Computed values

When AuF6O2 (P-1) at ambient pressure is measured, the volume is 13.27 Å³/atom (diffraction). α-AuF<sub>6</sub>O<sub>2</sub> (pressure: 2 GPa) was studied in CHGNet 0.3.0+D3(BJ) (machine-learned potential), where its V/N equals 13.1 Å³ per atom.

Within DFT (PBEsol), ordered Sn<sub>0.5</sub>Ge<sub>0.5</sub> (F-43m, No. 216) (pressure: 2 GPa) is found to have a density of electronic states g(E) within roughly 0.2 eV on either side of the Fermi level of 0.033 states/eV per atom.

CsK2As (Fm-3m) was studied in PET-OMAD-S (machine-learned potential), where its V/N equals 34.4 Å³ per atom.

B20 AlPt (+1.5% shear deformation between [110] and [001]) was studied in LDA (VWN), where its density of electronic states g(E) within roughly 0.2 eV on either side of the Fermi level equals 0.209 states/eV per atom.

Within DD-PBE0, NaLaIn2Cl6 (R3) is found to have a computed min. direct gap of 5.678 eV.

Within DFT (r2SCAN), Al<sub>3</sub>PtRhRu (Amm2, No. 38) ((001) in-plane biaxial strain of +3%) is found to have a density of electronic states g(E) within roughly 0.2 eV on either side of the Fermi level of 0.225 states/eV per atom, an energy relative to the unstrained structure of 26.30 meV atom⁻¹ and an average of the two in-plane principal stresses (tension taken as positive) of 9.756 GPa.

BrF<sub>2</sub>Li (P6<sub>3</sub>/mmc, No. 194) was studied in DFT (PBEsol), where its electron effective mass m* equals 0.82 m0.

AgSbTe (C2/m) was studied in PET-OMat-S (machine-learned potential), where its V/N equals 29.5 Å³ per atom.